Computed values

TASK gives a neutral S-site vacancy (V_S) in SrS2 (strontium disulfide) (space group C2/c, monoclinic) (24-atom supercell) a calculated widest gap in the density of states around E_F of 2.097 eV and a calculated highest occupied to lowest unoccupied eigenvalue gap of 2.097 eV. Experiment gives SrS2 (C2/c) a band gap of 2.47 eV (nanostructure, diffuse reflectance). rVV10 predicts that InGa5Te3Se3 (space group Cm, monoclinic) has a reciprocal of the direction-averaged inverse hole effective mass of 0.192 m0, a G_H of 14.90 GPa, an E_VRH of 37.56 GPa and a Poisson's ratio (Hill) of 0.261. DFT-LDA gives a neutral Y-site vacancy (V_Y) in LiYPo2 (space group R-3m, rhombohedral) (28-atom supercell) (remark: doubtful: the moment doesn't fit the electron count, so bands are partly filled on this k-mesh) a total spin magnetic moment of the cell of 0.655 μ_B and a largest on-site spin moment of 0.043 μ_B. HSE predicts that C substituting for O in Zn2SiO4 (space group I-42d) (1 in 16) (remark: doubtful) has a calculated widest gap in the density of states around E_F of 2.374 eV. In the lab, undoped Zn2SiO4 (willemite, R-3) shows a band gap of 5.4 eV.